Computed values

Calculations on trigonal ordered Mg0.5Zn0.5Te (space group P3m1) with LDA yield a calculated minimum vertical band gap of 1.404 eV.
Calculations on trigonal BaO9Sr2Ti3 (space group P-3m1) ((0001) in-plane biaxial strain of +0.5%) with mBJ yield a calculated minimum vertical band gap of 2.929 eV.
With PBEsol, we obtain for PdGe2 (space group Cmce) an electronic density of states near the Fermi level (within about 0.4 eV) of 0.342 states/eV per atom.
With PBEsol, we obtain for orthorhombic O6Pb2SnTi (space group Pmm2) ((001) in-plane biaxial strain of +1.5%) a distance from Ti to its farthest first-shell neighbor of 2.051 Å and a strain perpendicular to the (001) plane of -1.608 %.
Calculations on tetragonal ordered W0.5Mo0.5S3 (space group P4/mmm) with r2SCAN (remark: doubtful: it includes the strain energy of another functional's geometry) yield a heat of formation of -0.02 eV per atom.
With PBEsol, we obtain for orthorhombic BaO3Ti (space group Amm2) (ε_[001] = -0.75%, uniaxial) a strain-induced change in total energy of 0.492 meV per atom and an axial stress under uniaxial loading (tensile positive) of -1.414 GPa.
With PBE, we obtain for orthorhombic ordered Ta0.5Nb0.5MoP2 (space group Imm2) ((100) in-plane biaxial strain of -1.6%) an electronic density of states near the Fermi level (within about 0.2 eV) of 0.475 states/eV per atom, a strain-induced change in total energy of 9.999 meV per atom and a mean biaxial stress (tension positive) of -6.463 GPa.
With PET-OMat-S (machine-learned potential), we obtain for trigonal Co3FeNi2 (space group P3m1) a bulk modulus of 145 GPa.
With LDA, we obtain for orthorhombic ordered Hf0.25Zr0.5Ti0.25N (space group Pmm2) ((001) in-plane biaxial strain of +3%) an electronic density of states near the Fermi level (within about 0.2 eV) of 0.374 states/eV per atom.
With PBE, we obtain for hexagonal NiTe a cell volume per atom of 18.5 A^3/atom. In experiments on it, the volume is 18.15 Å³/atom (diffraction).
Calculations on cubic BaF2 (space group Fm-3m) with GW (G0W0@PBE) yield a calculated minimum vertical band gap of 9.538 eV. Measurements on it find a smallest direct gap of 11.0 eV (far-UV reflectance).
With revPBE, we obtain for cubic AgAu2Pt (space group F-43m) (cell parameters taken from AgAu2In) an electronic density of states near the Fermi level (within about 0.2 eV) of 0.343 states/eV per atom and a ⟨v_F⟩ of 8.546 10⁵ m/s.
With PBEsol, we obtain for monoclinic AgCo2Li3O6 (space group C2/m) (remark: doubtful) an electronic density of states near the Fermi level (within about 0.4 eV) of 0.536 states/eV per atom and a spin polarization ratio near the Fermi energy of -13.09 %.
Calculations on trigonal ordered MoSe1.5Te0.5 (space group P3m1) ((0001) in-plane biaxial strain of +0.75%) with HSE06@PBE yield a calculated band-gap energy of 0.99 eV. Experimentally, MoSe1.5Te0.5 (alloy, P63/mmc) has an optical gap of 1.42 eV (1 layer, photoluminescence peak).
Calculations on monoclinic NiPtRu2 (space group P2/m) (at 12 GPa) with PBE yield a unit-cell parameter a of 4.538 Å, a lattice constant b of 2.657 Å, a cell parameter along the c axis of 4.588 Å, a calculated density of 14.47 g/cm3, an average distance from each atom to its closest neighbor of 2.629 Å and a shortest bond length from Ni to its first coordination sphere of 2.629 Å.
With r2SCAN, we obtain for rhombohedral ordered CdS0.5Se0.5 (space group R3m) a lowest optical phonon frequency at Γ (imaginary shown as negative) of 37.35 cm-1.
Calculations on Sr3HfZr2O9 (space group P4/mmm) with PBE yield a m_e* of 0.52 mₑ.
Calculations on monoclinic ordered InGa0.5Al0.5O3 (space group Cm) with LDA yield a m_e* of 0.24 mₑ.
Calculations on trigonal As2Ga3P (space group P3m1) with HSE06 yield a calculated minimum vertical band gap of 1.186 eV.
With MACE-MPA-0 (machine-learned potential), we obtain for Sr2MgReS6 (space group Fm-3m) a cell volume per atom of 22.4 A^3/atom.
With MACE-MPA-0 (machine-learned potential), we obtain for rhombohedral HfO4V (space group R-3m) a stiffness matrix element C44 of 140.3 GPa, an isotropic Poisson ratio (VRH) of 0.346, a v_L (polycrystal) of 6.863 km/s, a shear sound speed (polycrystalline) of 3.330 km/s and an elastic-constant Debye temperature T_D of 515.6 K.
With MACE-MPA-0 (machine-learned potential), we obtain for NaLaRu2O6 (space group P4/mmm) a stiffness matrix element C44 of 41.29 GPa, an isotropic Poisson ratio (VRH) of 0.374, a v_L (polycrystal) of 6.206 km/s, a shear sound speed (polycrystalline) of 2.784 km/s and an elastic-constant Debye temperature T_D of 402.8 K.
With PBE, we obtain for Ta3Sb (space group Pm-3n) (remark: doubtful) an electronic density of states near the Fermi level (within about 0.2 eV) of 0.376 states/eV per atom.
With PBE+U, we obtain for VAl3O6 (space group Pc) a cell volume per atom of 9.3 A^3/atom.